compound & symmetry & case & measured & method & remark & result \\
\hline
VNbO₄ & Imm2, #44 & - & - & GGA-PBE & doubtful & density of states within about 0.2 eV of the Fermi level 0.174 states/eV per atom; spin polarisation near the Fermi level 85.48 % \\
TiN & - & -3% [001] uniaxial strain & - & GGA-PBE & - & density of states within about 0.2 eV of the Fermi level 0.419 states/eV per atom; mean Fermi velocity 7.064 10⁵ m/s; energy relative to the unstrained cell 17.40 meV/atom; uniaxial stress, positive in tension -19.57 GPa \\
TaNbRu₂ & P4/mmm, #123 & - & - & rev-vdW-DF2 & - & density of states within about 0.2 eV of the Fermi level 0.868 states/eV per atom; mean Fermi velocity 4.012 10⁵ m/s \\
LaAu & Cmcm, #63 & +6.75% shear deformation between [100] and [001] & - & GGA-PBE & - & density of states within about 0.2 eV of the Fermi level 0.762 states/eV per atom; mean Fermi velocity 4.306 10⁵ m/s \\
L10 FePt & - & (001) biaxial strain, ε = +0.5% & FePt (P4/mmm): ordered moment 2.8 μB (for Fe, by neutron diffraction, on a bulk sample) & GGA-PBE & - & density of states within about 0.2 eV of the Fermi level 0.683 states/eV per atom; mean Fermi velocity 4.942 10⁵ m/s; spin polarisation near the Fermi level -42.77 %; largest spin moment on one atom 2.936 μB; energy relative to the unstrained cell 0.664 meV/atom; mean in-plane stress, positive in tension 1.329 GPa \\
moncheite (PtTe₂) & - & +1% [0001] uniaxial strain & - & rev-vdW-DF2 & - & density of states within about 0.2 eV of the Fermi level 0.435 states/eV per atom; mean Fermi velocity 5.584 10⁵ m/s; energy relative to the unstrained cell 0.329 meV/atom; uniaxial stress, positive in tension 0.367 GPa \\
AuPAsI & Pmm2, #25 & - & - & RPBE & - & density of states within about 0.2 eV of the Fermi level 0.461 states/eV per atom; mean Fermi velocity 7.340 10⁵ m/s \\
Ag₂CuPb & Pmn2₁, #31 & - & - & r²SCAN & - & density of states within about 0.2 eV of the Fermi level 0.268 states/eV per atom \\
PtNiCu₂Al₄ & Pmmm, #47 & (001) biaxial strain, ε = -1% & - & GGA-PBE & - & density of states within about 0.2 eV of the Fermi level 0.244 states/eV per atom; energy relative to the unstrained cell 1.333 meV/atom; mean in-plane stress, positive in tension -1.548 GPa \\
HfW₃Si₃Ge & Pm, #6 & - & - & GGA-PBEsol & - & density of states within about 0.2 eV of the Fermi level 0.430 states/eV per atom \\
GeGa2Te4 & R3m & +1.6% biaxial strain in the (0001) plane, other dimensions held & - & rev-vdW-DF2 & doubtful & density of states within about 0.2 eV of the Fermi level 0.278 states/eV per atom \\
WReSe4 & P-6m2 & at 2 GPa & - & PBE+D3(BJ) & - & density of states within about 0.2 eV of the Fermi level 0.521 states/eV per atom; largest spin moment on one atom 0.000 μB \\
Ir₆GeAs & R3̄m, #166 & - & - & GGA-PBE & - & density of states within about 0.2 eV of the Fermi level 0.800 states/eV per atom \\
TaNbV₃Mn & R3m, #160 & - & - & WC & - & density of states within about 0.2 eV of the Fermi level 0.502 states/eV per atom \\
Ga2B3N4As & R3m & -1.2% biaxial strain in the (0001) plane & - & r²SCAN & - & density of states within about 0.2 eV of the Fermi level 0.128 states/eV per atom \\
rock salt NbC & Fm3̄m, #225 & - & - & LDA & - & density of states within about 0.2 eV of the Fermi level 0.363 states/eV per atom \\
NiO & F4̄3m, #216 & - & NiO (Fm-3m): ordered moment 1.8 μB (for Ni, antiferromagnetic) & GGA-PBE & - & density of states within about 0.2 eV of the Fermi level 0.920 states/eV per atom; mean Fermi velocity 2.716 10⁵ m/s; spin polarisation near the Fermi level -40.34 %; largest spin moment on one atom 1.330 μB \\
Li₃Al₂ & R3̄m, #166 & (112̄0) biaxial strain, ε = +3.6% & - & PBE+D3 & - & density of states within about 0.2 eV of the Fermi level 0.200 states/eV per atom \\
AuTlCl4 & C2/m & - & - & PBE+D3(BJ) & doubtful & density of states within about 0.2 eV of the Fermi level 0.369 states/eV per atom \\
VTaSe₄ & P6̄m2, #187 & (0001) biaxial strain, ε = -3% & - & r²SCAN & - & density of states within about 0.2 eV of the Fermi level 0.434 states/eV per atom; spin polarisation near the Fermi level -1.92 %; largest spin moment on one atom 1.089 μB \\
Hf₂Zr₃CN₄ & R3̄m, #166 & (0001) biaxial strain, ε = -0.5% & - & r²SCAN & - & density of states within about 0.2 eV of the Fermi level 0.310 states/eV per atom; energy relative to the unstrained cell 0.982 meV/atom; mean in-plane stress, positive in tension -2.443 GPa \\
TiTaCo6 & P4/mmm & +2.4% uniaxial strain along [100] & - & LDA & - & density of states within about 0.2 eV of the Fermi level 1.108 states/eV per atom; energy relative to the unstrained cell 4.531 meV/atom; uniaxial stress, positive in tension 5.734 GPa \\
PbRuO₃ & I4/mcm, #140 & - & - & WC & - & density of states within about 0.2 eV of the Fermi level 0.641 states/eV per atom; spin polarisation near the Fermi level -33.87 %; largest spin moment on one atom 0.829 μB \\
Ru₂NiGe₂Si & P3m1, #156 & P = 9 GPa & - & GGA-PBEsol & - & density of states within about 0.2 eV of the Fermi level 0.954 states/eV per atom \\
K₂AgMnF₆ & Fm3̄m, #225 & - & - & GGA-PBEsol & - & density of states within about 0.2 eV of the Fermi level 0.198 states/eV per atom; spin polarisation near the Fermi level 100 %; largest spin moment on one atom 3.749 μB \\
Al2HfCN2 & I4/mmm & - & - & GGA-PBEsol & - & density of states within about 0.2 eV of the Fermi level 0.028 states/eV per atom \\
Ni₃In₂ & R3̄m, #166 & - & - & GGA-PBEsol & - & density of states within about 0.2 eV of the Fermi level 0.513 states/eV per atom \\
CuAu & Pm3̄m, #221 & - & - & r²SCAN+rVV10 & - & density of states within about 0.2 eV of the Fermi level 0.272 states/eV per atom; mean Fermi velocity 13.11 10⁵ m/s \\
Hf4CoCu & C2/m & +1.5% uniaxial strain along [010], other dimensions held & - & GGA-PBE & - & density of states within about 0.2 eV of the Fermi level 0.778 states/eV per atom; spin polarisation near the Fermi level 7.18 %; largest spin moment on one atom 0.861 μB; energy relative to the unstrained cell 2.682 meV/atom; uniaxial stress, positive in tension 3.098 GPa \\
Nb₂AsP & Imm2, #44 & (001) biaxial strain, ε = +2% & - & AM05 & doubtful & density of states within about 0.2 eV of the Fermi level 0.170 states/eV per atom \\
InGaSbCl & P3m1, #156 & - & - & rev-vdW-DF2 & - & density of states within about 0.2 eV of the Fermi level 0.281 states/eV per atom \\
Ti₂SSe₂Te & P3m1, #156 & - & - & PBE+D3(BJ) & - & density of states within about 0.2 eV of the Fermi level 0.596 states/eV per atom \\